{"formula": "V5Ge3", "sg": "P63/mcm", "case": "+1% uniaxial strain along [1-100]", "xc": "PET-OMat-S (machine-learned potential)", "volume [Å³ per atom]": 14.1, "experiment": "unstrained V5Ge3 (P63/mcm): volume 14.23 Å³/atom (diffraction)"}
{"formula": "Ag2LiSe4Ta", "sg": "No. 82", "xc": "hybrid DFT (HSE06)", "volume [Å³ per atom]": 26.4}
{"formula": "MnPPd", "sg": "No. 189", "case": "parallel spin configuration", "xc": "DFT (r2SCAN)", "remark": "doubtful", "volume [Å³ per atom]": 14.6}
{"formula": "MgN4Sn3", "sg": "No. 221", "xc": "rSCAN", "volume [Å³ per atom]": 12.6}
{"formula": "CoMnSn", "sg": "No. 63", "xc": "PET-OMat-S (machine-learned potential)", "volume [Å³ per atom]": 14.8}
{"formula": "Y2Cu2In", "sg": "P4/mbm", "case": "+0.8% uniaxial strain along [110]", "xc": "DFT-PBEsol", "volume [Å³ per atom]": 20.5}
{"formula": "Ni2Pd3PtSi3", "sg": "No. 38", "xc": "DFT-PBEsol", "volume [Å³ per atom]": 13.0}
{"formula": "GeSe3Zn", "sg": "No. 148", "xc": "MACE-MPA-0 (machine-learned potential)", "volume [Å³ per atom]": 25.1}
{"formula": "Ag2CdSSnTe3", "sg": "No. 8", "case": "ordered Cm structure with 67% unlike-atom pairs", "xc": "PET-OMat-S (machine-learned potential)", "volume [Å³ per atom]": 32.2}
{"formula": "Ba4Bi2S", "sg": "I4/mmm", "xc": "DFT-PBEsol", "volume [Å³ per atom]": 43.1}
{"formula": "Co3Hf2Ni4", "sg": "No. 12", "xc": "DFT (r2SCAN)", "volume [Å³ per atom]": 12.5}
{"formula": "γ-titanium aluminide", "sg": "No. 123", "xc": "SG4", "volume [Å³ per atom]": 15.8}
{"formula": "Fe5Pt2PdNi2", "sg": "P4/mmm", "case": "+1.2% biaxial strain in the (100) plane", "xc": "DFT-PBEsol", "volume [Å³ per atom]": 12.6}
{"formula": "magnesium telluride", "sg": "No. 216", "xc": "BLYP", "volume [Å³ per atom]": 35.8, "experiment": "MgTe (P63mc): volume 32.42 Å³/atom (diffraction)"}
{"formula": "fluorite-type lead(IV) oxide", "xc": "vdW-DF2", "volume [Å³ per atom]": 14.2, "experiment": "PbO2 (P42/mnm): volume 13.88 Å³/atom (diffraction)"}
{"formula": "Al5Co2Ni2Pt", "sg": "No. 99", "case": "ordered P4mm structure with 9% unlike-atom pairs", "xc": "MACE-MPA-0 (machine-learned potential)", "volume [Å³ per atom]": 12.3}
{"formula": "Cs2Zn2BiP", "sg": "P-6m2", "xc": "DFT-PBEsol", "volume [Å³ per atom]": 32.9}
{"formula": "S4SnZr", "sg": "No. 115", "xc": "PET-MAD-S 1.6+D3(BJ) (machine-learned potential)", "volume [Å³ per atom]": 23.3}
{"formula": "P5Ti4", "sg": "No. 87", "xc": "DFT-PBEsol", "volume [Å³ per atom]": 16.0}
{"formula": "Ti2TaRh", "sg": "Ama2", "xc": "SevenNet-0 (machine-learned potential)", "volume [Å³ per atom]": 16.2}
{"formula": "ScCoZn", "sg": "Imma", "case": "+2% biaxial strain in the (100) plane", "xc": "SevenNet-0 (machine-learned potential)", "volume [Å³ per atom]": 15.4}
{"formula": "Hf2VC2N", "sg": "Imm2", "xc": "PET-MAD-S 1.6 (machine-learned potential)", "volume [Å³ per atom]": 11.1}
{"formula": "SnGeSi2N4", "sg": "I-4", "xc": "PET-OMat-S (machine-learned potential)", "volume [Å³ per atom]": 13.0}
{"formula": "Fe3Hf4Ir", "sg": "No. 123", "xc": "DFT (LDA)", "volume [Å³ per atom]": 15.0}